Computed values

Calculations on B2 VFe with DFT (r2SCAN) (remark: doubtful) yield a magnetic moment per atom of 0.36 μB per atom. In the lab, it shows a saturation moment per atom of 0.41 μB (saturation magnetisation). With DFT (r2SCAN), we obtain for WMo2 (space group P-1) ((010) plane strained biaxially by +1.5%) a volume of 16.0 Å³ per atom. With WC, we obtain for cesium hexafluoroosmate(V) (space group R-3m) (remark: without LO-TO splitting) a highest optical phonon frequency at Γ of 666 cm^-1. With DFT-PBEsol, we obtain for Sr2CuGe (space group Amm2) a volume of 27.7 Å³ per atom. Calculations on Sn5Ge3 (space group P1) with HISS+SOC yield a density of states N(E) averaged over approximately EF ± 0.2 eV of 0.070 states/eV per atom. With hybrid DFT (HSE06), we obtain for MgCd3Zn3S7 (space group R3m) a theoretical Eg (direct) of 2.593 eV. With DFT (r2SCAN), we obtain for SrScInSnO6 (space group R3) a formation energy per atom of -2.60 eV/atom. With GAM, we obtain for MgCaSe2 (space group R3m) an elastic stiffness constant C13 of 23.84 GPa, an elastic stiffness constant C33 of 63.94 GPa, an elastic stiffness constant C44 of 4.20 GPa and an isotropic Poisson ratio (VRH) of 0.390.